Calculated properties

Formula & Symmetry & Case & Theory & Remark & Result & experimental value \\
\hline
ordered Mg0.5Cd0.25Zn0.25O & P3m1 & V_Zn (q = 0) defect, 32 atoms per supercell, pure elements as reference & WC & doubtful: it includes the strain energy of another functional's geometry & defect formation energy 6.0 eV & - \\
ordered In0.5Al0.5N & P3m1 & - & HSE06@PBE & - & calculated Eg (direct) 1.943 eV & In0.5Al0.5N (alloy, wurtzite, P63mc): optical gap 2.56 eV (film, sputtered on sapphire, degenerate n-type 10^20-10^21 cm-3, Burstein-Moss shifted) \\
WMoTe4 & Pmma & sheet, 3 layers & rev-vdW-DF2 & - & CBM depth below vacuum 3.9 eV & - \\
Sn2GeSe6 & P-31m & two-dimensional crystal, 3-layer slab & PBE+D3(BJ) & - & ionisation energy 5.8 eV & - \\
ordered PtGe0.375Si0.625 & Pm & V_Ge (q = 0) defect (next to 2 Ge and 6 Pt), 32 atoms per supercell, pure elements as reference & MACE-MPA-0 (machine-learned potential) & - & defect formation energy 0.6 eV & - \\
LiNbO3-type LiTaO3 (11-20) & - & 7.8 Å thick & DFT-r2SCAN & - & ionisation energy 7.3 eV & - \\
Ge4Si3C & R3m & As_Ge defect (site 2 of 4), on 1 of 16 sublattice sites & DFT-PBE & - & near-Fermi-level density of states (DOS, window half-width ≈ 0.4 eV) 0.118 states/eV per atom & - \\
Zr3CN2 (10-10) & P-3m1 & 11.3 Å thick & DFT (LDA) & - & work function φ 3.3 eV & - \\
Mg2SiO4 & Fd-3m & - & PBE+D3(BJ) & - & average volume per atom 9 Å³/atom & volume 9.36 Å³/atom (diffraction) \\
LiCrS2 & C2/m & Pb substituting for Cr, 1 in 8 & DFT-PBEsol & doubtful: the moment doesn't fit the electron count, so bands are partly filled on this k-mesh & calculated electronic gap between occupied and empty levels 0.000 eV & - \\
TiSnSe4 & C2/m & - & PBE+D3(BJ) & - & near-Fermi-level density of states (DOS, window half-width ≈ 0.2 eV) 0.348 states/eV per atom & - \\
PbGe & F-43m & V_Pb (q = 0) defect, 32 atoms per supercell & RPBE & doubtful & near-Fermi-level density of states (DOS, window half-width ≈ 0.4 eV) 0.410 states/eV per atom & - \\
PtNiSi2 & Pmc21 & - & DFT-PBE & - & formation energy per atom -0.6 eV per atom & - \\
ordered W0.75Mo0.25O3 & P4 & N_O defect (site 6 of 6), 4.17% N substitution & DFT-PBE & - & calculated width of the largest electronic gap close to EF 0.274 eV; calculated electronic gap between occupied and empty levels 0.000 eV & - \\
SnGe & F-43m & (110) surface, 4.3 Å film, hydrogen-capped & DFT-PBEsol & - & CBM depth below vacuum 3.4 eV & - \\
Si2CN4 (100) & Aea2 & 13.8 Å thick & DFT (LDA) & - & CBM depth below vacuum 3.2 eV & - \\
3R-CuRhO2 (11-20) & - & 9.2 Å thick & PW91 & doubtful: it includes the strain energy of another functional's geometry & surface energy γ 1.4 J/m2 & - \\
Ge2Si3C3Sn2 & P3m1 & B substituting for C (site 1 of 3), 1 in 9 & DFT-PBEsol & - & a 3.583 angstrom; c-axis lattice parameter 15.01 angstrom; d_avg (doped site to nearest atom) 1.940 angstrom; lattice volume change on a per-atom basis 0.540 % & - \\
Ga4TeSe2S & P3m1 & In substituting for Ga (site 1 of 4), 1 in 16 & PBE+D3(BJ) & - & a 3.835 angstrom; c-axis lattice parameter 15.99 angstrom; mean dopant–neighbour distance over the 4 closest atoms 2.707 angstrom; lattice volume change on a per-atom basis 1.045 % & - \\
HfSn3S8 & - & two-dimensional crystal & DFT-PBE & - & CBM depth below vacuum 5.8 eV & - \\
GeAs & I4mm & neutral As vacancy, 32-atom cell, As-rich & DFT-PBE & - & defect formation energy 1.0 eV & - \\
hexagonal close-packed Al & - & - & DFT-PBE & - & near-Fermi-level density of states (DOS, window half-width ≈ 0.4 eV) 0.408 states/eV per atom & - \\
wolframite-type ScTaO4 & - & - & DFT (LDA) & - & average volume per atom 11 Å³/atom & - \\
Cd8Zn4Se3S5Te4 & P1 & - & PET-MAD-S 1.6 (machine-learned potential) & - & polycrystalline shear modulus in the Voigt-Reuss-Hill approximation 17.61 GPa; polycrystalline Young's modulus (Hill) 47.39 GPa; highest Γ-point phonon frequency of the simulation cell 291.8 cm⁻¹; energy of mixing ΔE_mix (reference states: Cd2ZnSe2Te and Cd2ZnS2Te, both in space group Cm) -0.156 meV per atom & - \\
NbMoN2 & P-6m2 & neutral Mo-on-Nb antisite, 48-atom cell & DFT-PBEsol & - & near-Fermi-level density of states (DOS, window half-width ≈ 0.4 eV) 0.546 states/eV per atom & - \\
WSe2 & - & Nb_W defect in a sheet, 25% Nb substitution & r2SCAN+rVV10 & - & work function φ 5.5 eV & - \\
Ni2Cu3 & R-3m & - & DFT (LDA) & doubtful & largest local magnetic moment (spin contribution) 0.000 μB & - \\
ordered In0.5Al0.5Se & Cm & - & HSE06@PBE & - & calculated width of the largest electronic gap close to EF 1.837 eV; calculated electronic gap between occupied and empty levels 1.837 eV & - \\
Fe2Co (010) & Fmmm & 9.9 Å thick & DFT-PBEsol & - & spin polarization P close to the Fermi level -46.87 %; largest local magnetic moment (spin contribution) 2.683 μB & - \\
Pt3SSe5 & Cm & P_Se defect (site 5 of 5), on 1 of 15 sublattice sites & r2SCAN+D3(BJ) & - & a 11.96 angstrom; unit-cell parameter b 3.704 angstrom; c-axis lattice parameter 8.177 angstrom; mean dopant–neighbour distance over the 3 closest atoms 2.398 angstrom; lattice volume change on a per-atom basis -3.648 % & - \\
CoAg & R-3m & (10-10) surface, 5.4 Å film & BLYP & - & work function φ 4.0 eV & - \\
hexagonal Laves phase Be2Fe & - & - & DFT-PBEsol & - & average volume per atom 8 Å³/atom & volume 8.84 Å³/atom (diffraction) \\